Computed values

Formula; Symmetry; System; Functional; Result; lab value
Mo2MnMgO8; P2, #3; (010) biaxial strain, ε = -0.5%; PBEsol+U; highest spin moment of any atom 4.536 μ_B; -
V4CdO10; Amm2; +1.5% uniaxial strain along [001]; HSE06; highest spin moment of any atom 0.777 μ_B; -
MnSrNa2P2O8; P-3m1, #164; cell parameters taken from Na2BaMnP2O8; r²SCAN; highest spin moment of any atom 4.581 μ_B; -
NiPb2F6; P-3m1, #164; cell parameters taken from Ba2NiF6; WC; highest spin moment of any atom 1.629 μ_B; -
VInCsCl6; P312, #149; 90° spiral magnetic order; LDA; "highest spin moment of any atom 2.564 μ_B; total energy difference ΔE relative to the FM-initialised state 0.004 meV per V atom"; -
ZnFe6Si; R-3m, #166; -; LDA; highest spin moment of any atom 2.410 μ_B; -
RhMn2Se4; C2/m, #12; FM configuration; AM05; highest spin moment of any atom 3.275 μ_B; -
α-NiMoO4; C2/m; +0.8% biaxial strain in the (100) plane; HSE06; "highest spin moment of any atom 1.746 μ_B; energy difference ΔE with respect to the unstrained lattice 1.049 meV/atom; mean in-plane stress (negative in compression) 1.710 GPa"; unstrained NiMoO4 (C2/m): ordered moment 1.62 μB (for Ni, 1.5 K, neutron powder diffraction)
lanthanum ferrite; P4mm, #99; -; HSE06; "highest spin moment of any atom 4.075 μ_B; median photon energy of the optical transitions 8.554 eV"; LaFeO3 (Pnma): ordered moment 4.4 μB (for Fe, 110 K, neutron powder diffraction)
CrLaCl2F4; I4/mmm, #139; spins antiparallel between neighbouring (110) planes; HSE06; highest spin moment of any atom 2.876 μ_B; -
Na2AuCoO4; Pm; at 2 GPa; PBEsol+SOC; "highest spin moment of any atom 1.482 μ_B; maximum magnitude of the site-projected orbital moment 0.143 μ_B"; -
MnSO4; Cmcm; -3.6% biaxial strain in the (001) plane, other dimensions held; SCAN; highest spin moment of any atom 4.589 μ_B; MnSO4 (Cmcm): ordered moment 4.8 μB (for Mn, at 4.2 K, by neutron diffraction, on a polycrystal)